Crystal	Symmetry	Case	Method	Remark	Result	lab value
rhombohedral potassium sodium mercury arsenide K2Na2HgAs2	R-3m, No. 166	-	PET-MAD-S 1.6 (machine-learned potential)	-	elastic stiffness constant C11 30.80 GPa; elastic stiffness constant C12 8.47 GPa; elastic stiffness constant C13 10.41 GPa; elastic stiffness constant C33 41.25 GPa; elastic stiffness constant C44 0.18 GPa	-
Sc2SbTe	R-3m	neutral Sb vacancy, 28-atom cell	r²SCAN	-	electronic DOS in a window of about ±0.4 eV centered on the Fermi energy 0.603 states/eV per atom	-
monoclinic VP2O7	C2/c, No. 15	Fe_V defect, 1 in 4	GGA-PBEsol	-	unit-cell parameter a 15.24 Å; b lattice parameter 4.205 Å; cell parameter along the c axis 9.650 Å; mean dopant–nearest-neighbour distance 1.757 Å; volumetric strain based on volume per atom 0.763 %	-
trigonal Pb3SSeTe	P3m1, No. 156	-	N12-SX	-	calculated largest energy gap near the Fermi level 1.062 eV; calculated gap between the highest occupied and lowest unoccupied levels 1.062 eV	-
tetragonal indium gallium phosphide InGa4P5	I-4m2, No. 119	(1 0 0) face, 3.9 Å film	HSE06	-	calculated bandgap 2.45 eV	-
tetragonal Hf2MoRu intermetallic	P4/mmm, No. 123	(1 1 0) face, 9.1 Å film	GGA-PBEsol	-	electronic DOS in a window of about ±0.2 eV centered on the Fermi energy 1.233 states/eV per atom	-
Sc8As3Te3Se	R-3m	neutral Se-on-As antisite, 30-atom cell, from the pure elements	HSE06	doubtful: it includes the strain energy of another functional's geometry	defect formation enthalpy ΔH_f -0.09 eV	-
monoclinic Ga2SeS	Pm, No. 6	-	TASK	-	m_h* (harmonic average over directions) 0.492 m₀	-
tetragonal HfNb2Mo intermetallic	P4/mmm, No. 123	Pb_Nb defect, 1 in 16	HSE06	-	substitution energy 0.48 eV	-
trigonal cesium cadmium thallium chloride CsCdTlCl6	P312, No. 149	-	r²SCAN	-	mean atomic volume 34.9 Å³/atom	-
cubic ZrNbMn2 intermetallic	Fm-3m, No. 225	-	GGA-PBEsol	-	B_0 198 GPa	-
hexagonal Zr6RhAl2 intermetallic	P-62m, No. 189	neutral V_Al defect, 27-atom cell	HISS	-	electronic DOS in a window of about ±0.4 eV centered on the Fermi energy 0.761 states/eV per atom	-
rhombohedral MgNi2AsO6	R3, No. 146	Te_As defect, 1 in 4	r²SCAN	-	electronic DOS in a window of about ±0.4 eV centered on the Fermi energy 0.204 states/eV per atom; degree of spin polarisation around E_F 98.41 %; total spin moment per cell 13 μB; max. atomic spin moment m_s 1.603 μB	-
monoclinic scandium gallium aluminum nitride Sc2GaAlN4	C2/m, No. 12	neutral V_N defect (next to 2 Al, 1 Ga and 3 Sc), 32-atom cell	r²SCAN	-	mean outward displacement of first-shell atoms from the defect site 0.061 Å; largest host-atom relaxation distance 0.131 Å	-
cubic lead iron niobium oxide Pb2FeNbO6	Fm-3m, No. 225	-	LDA	-	electronic DOS in a window of about ±0.4 eV centered on the Fermi energy 0.247 states/eV per atom; degree of spin polarisation around E_F -8.78 %; max. atomic spin moment m_s 3.681 μB	PbFe0.5Nb0.5O3 (alloy, rhombohedral perovskite, R3): ordered moment 0.8 μB (polycrystal, for Fe, 77 K, neutron diffraction)
monoclinic GeBiSbTe4	C2/m, No. 12	-	rev-vdW-DF2	-	calculated bandgap 0.33 eV	GeBiSbTe4 (trigonal, R-3m): band gap 0.2 eV
Ga3Al2PAs4	Cm	(010) surface, 6.0 Å film	HISS+SOC	-	calculated minimum direct band gap 1.334 eV	-
monoclinic Hg3ZrSe2Cl6	P21/c, No. 14	Ga_Hg defect (site 1 of 2), 1 in 6	rMS-RPBEl	-	total spin moment per cell 1.002 μB; max. atomic spin moment m_s 0.262 μB	-
thoreaulite (Ta2SnO6)	-	Fe_Ta defect, 1 in 8	r²SCAN	-	unit-cell parameter a 17.06 Å; b lattice parameter 4.835 Å; cell parameter along the c axis 5.512 Å; avg. dopant–NN distance (6 neighbors) 1.917 Å; volumetric strain based on volume per atom -2.696 %	-
triclinic iron aluminum silicide Fe3Al2Si3	P-1, No. 2	Sn_Si defect (6-fold site), 1 in 12	HSE06	-	calculated largest energy gap near the Fermi level 0.969 eV; calculated gap between the highest occupied and lowest unoccupied levels 0.969 eV	undoped Fe3Al2Si3 (P-1): band gap 0.18 eV (polycrystal, Arrhenius plot of resistivity)
cubic gold indium antimonide AuInSb	F-43m, No. 216	(1 1 0) face, 7.1 Å film	WC	-	vacuum work function 4.45 eV	-
orthorhombic barium silver hafnium selenide BaAg2HfSe4	I222, No. 23	(1 0 0) face, 10.0 Å film	SCAN	doubtful: it includes the strain energy of another functional's geometry	surface energy σ 0.41 J m⁻²	-
Mg5VO6	C2/m	-	r²SCAN+D3(BJ)-ATM	doubtful	m_h* (harmonic average over directions) 5.522 m₀	-
Mg2ZnCd2HgTe6	Cm	-	r²SCAN	-	m_h* (harmonic average over directions) 0.317 m₀; ΔH_mix relative to Mg3Cd2HgTe6 (Cm) and Zn3Cd2HgTe6 (Cm) 4.028 meV per atom	-